DFT results

Calculations on stannite Cu2ZnGeS4 (+2% uniaxial deformation along [001]) with PBEsol yield an electron effective mass of 0.10 mₑ.

Calculations on B19 TiPd (Pmma, No. 51) (-2.4% uniaxial deformation along [100]) with r2SCAN yield an atomic volume of 15.3 Å^3/atom. Measurements on unstrained TiPd (Pm-3m) find a volume of 16.08 Å³/atom (diffraction).

Calculations on MnB2 (P6/mmm, No. 191) with PBEsol+DMFT yield a maximum long-time d-shell magnetic moment in the paramagnetic phase of 1.573 μ_B and a largest unscreened (instantaneous) d-shell local moment of 2.338 μ_B.

Calculations on ceria (CeO2) with HSE06 yield a calculated energy gap of 3.63 eV. Measurements on CeO2 (Fm-3m) find a band gap of 3.2 eV (fluorite, single crystal, UV-visible absorption).

With PBEsol, we obtain for Na2LiSbSe4 (I-4) (remark: doubtful) a unit-cell parameter c of 7.985 angstrom.

Calculations on CO2 (P4_2/mnm, No. 136) (under 4 GPa pressure) with PBEsol+D3(BJ)-ATM yield a calculated energy gap of 6.59 eV.

Calculations on Cu4TeSeS6 (P1) with PBEsol (remark: doubtful: it relaxed to a cell whose proportions differ from the given one's by over 8%) yield a calculated energy gap of 0.52 eV.

With r2SCAN, we obtain for Y6Co4AgAu (I4/mmm, No. 139) (remark: doubtful) an atomic volume of 20.9 Å^3/atom.

Calculations on Nb4Zn3 (P6/mmm, No. 191) with r2SCAN yield a ΔEf of -0.16 eV/atom.

Calculations on TiNbSb (I4mm) with vdW-DF-cx yield a ΔEf of -0.32 eV/atom.

Calculations on ordered In0.5Ga0.5Al5N5As (P1, No. 1) (+2% uniaxial deformation along [100]) with r2SCAN yield an atomic volume of 12.6 Å^3/atom.

Calculations on CTe2 (R-3m, No. 166) with r2SCAN+D3(BJ) yield an atomic volume of 36.0 Å^3/atom.

With HSE06, we obtain for In2F3 (C2/m, No. 12) (under biaxial strain of +0.75% in the (001) plane) an atomic volume of 18.8 Å^3/atom.

Calculations on KNaCdSnS4 (I-4, No. 82) (I-4 ordering, 33% unlike pairs) with PBE0 (remark: doubtful: it includes the strain energy of another functional's geometry) yield an energy measured from that of the I-4 ordering with an unlike-pair fraction of 100% of 123.1 meV per atom.

Calculations on Pd2Se3 (R-3m, No. 166) (under 1 GPa pressure) with r2SCAN yield a DOS near EF (about ±0.2 eV) of 0.516 states/eV per atom.

Calculations on La5CoSn (P4/mmm) (-1.2% biaxial strain in the (001) plane) with r2SCAN yield an atomic volume of 29.2 Å^3/atom.

With PBEsol, we obtain for ordered SrSi0.5Ge0.5H6 (R-3m, No. 166) ((0001) biaxial strain, ε∥ = +2.4%, ε⊥ = 0) a calculated energy gap of 0.71 eV.

With SG4, we obtain for C20H10N4O2 (P-1, No. 2) (under 1 GPa pressure) a calculated energy gap of 1.14 eV.

Calculations on Mg5Ag6Cd (Immm) with PBEsol yield an elastic Debye temperature θD of 283.2 K.

Calculations on Cd3HgS3Se (Amm2) with PBEsol+U yield a calculated energy gap of 0.33 eV.

Calculations on NiCo3 (P4/nmm) with EAM (force field) yield an atomic volume of 11.1 Å^3/atom.

Calculations on ordered Mo0.25W0.75Te2 (Pm, No. 6) with rVV10 yield an atomic volume of 27.0 Å^3/atom.

Calculations on Pt4In3Sn (Fmmm) (on the lattice of Pt4In3Ga) with PET-OMAD-S (machine-learned potential) yield a Poisson's ratio νH in the Hill approximation of 0.416, a longitudinal sound velocity vl (polycrystalline) of 3.907 km s⁻¹, an isotropic aggregate VS of 1.479 km s⁻¹ and an elastic Debye temperature θD of 195.0 K.

With r2SCAN, we obtain for Ni2PtCu4Al3 (P3m1) (at 4 GPa) a DOS near EF (about ±0.2 eV) of 0.370 states/eV per atom.

With AM05, we obtain for Tl2BiO5 (C2/c) a calculated energy gap of 0.00 eV.

With PET-OMat-S (machine-learned potential), we obtain for Rh2Au (P-3m1, No. 164) an atomic volume of 15.4 Å^3/atom.

With r2SCAN, we obtain for TiNiC2 (P4/nmm, No. 129) an atomic volume of 9.3 Å^3/atom.

Calculations on LuCr2AlO6 (R3, No. 146) (with the lattice vectors of ScCr2AlO6) with PBEsol+U yield a maximum atom-resolved spin moment of 2.885 μ_B.

Calculations on EuZn (Pnma) with r2SCAN (remark: doubtful: it relaxed to a cell whose proportions differ from the given one's by over 8%) yield a DOS near EF (about ±0.4 eV) of 2.005 states/eV per atom, a spin polarization near the Fermi level of 71.45 %, a polycrystalline shear modulus in the Voigt-Reuss-Hill approximation of 12.46 GPa, an isotropic Young's modulus in the Voigt–Reuss–Hill (VRH) scheme of 33.12 GPa, a maximum atom-resolved spin moment of 7.029 μ_B and a Poisson's ratio νH in the Hill approximation of 0.329.

With r2SCAN, we obtain for Mg2LaSi2 (P4/mmm, No. 123) a DOS near EF (about ±0.2 eV) of 0.311 states/eV per atom.

Calculations on LaAu2GaO4 (C2/m, No. 12) with SevenNet-l3i5 (machine-learned potential) (remark: without LO-TO splitting) yield a highest phonon wavenumber at q = 0 (without LO–TO splitting) of 627 cm^-1.

With HSE06, we obtain for RbSbSeTe (R3m, No. 160) an electron effective mass of 0.17 mₑ.